DFT results

With Stillinger-Weber (force field), we obtain for hexagonal ZnHgS2 [P63mc] a volume of 22.3 Å³/atom.

With DFT-LDA, we obtain for hexagonal RbC8 [P6/mmm] a volume of 12.8 Å³/atom.

Calculations on Ge [Ia-3] with r2SCAN meta-GGA yield a volume of 21.1 Å³/atom. In experiments on Ge (Fd-3m), the volume is 22.63 Å³/atom (diffraction).

With DFT (PBEsol), we obtain for tetragonal MnVC [I-4m2] a volume of 9.9 Å³/atom.

With DFT (PBE), we obtain for orthorhombic GaInAsSb [Pmm2] a volume of 29.8 Å³/atom.

Calculations on trigonal TiGeCSi [P3m1] with MACE-MPA-0 (machine-learned potential) (remark: doubtful: it relaxed to a cell whose proportions differ from the given one's by over 8%) yield a volume of 16.0 Å³/atom.

Calculations on rhombohedral SnTiMg2O6 [R3] with DFT (PBEsol) yield a volume of 10.8 Å³/atom.

Calculations on Li4Mg3Bi [Im-3m] with PET-OMat-S (machine-learned potential) yield a volume of 20.4 Å³/atom.

Calculations on cubic Fe3AlCo4 [Im-3m] with EAM (force field) yield a volume of 11.7 Å³/atom.

With DFT (PBEsol), we obtain for orthorhombic Ni2GeSi [Pmc21] a volume of 12.5 Å³/atom.

With SCC-DFTB (tight binding), we obtain for face-centered cubic Ag a volume of 19.3 Å³/atom. Measurements on Ag (Fm-3m) find a volume of 17.06 Å³/atom (diffraction).

Calculations on monoclinic PtZrS4 [P2/m] with r2SCAN+D3(BJ) yield a volume of 20.6 Å³/atom.

With r2SCAN meta-GGA, we obtain for VW [Pm-3m] a volume of 14.5 Å³/atom.

Calculations on monoclinic Sc2GaIn3N6 [Cm] with r2SCAN meta-GGA yield a volume of 14.5 Å³/atom.

With DFT (PBEsol), we obtain for rhombohedral InAlGa2O6 [R3] a volume of 10.1 Å³/atom.

With DFT (PBEsol), we obtain for monoclinic SnLi2GeN2O2 [Pc] a volume of 12.0 Å³/atom.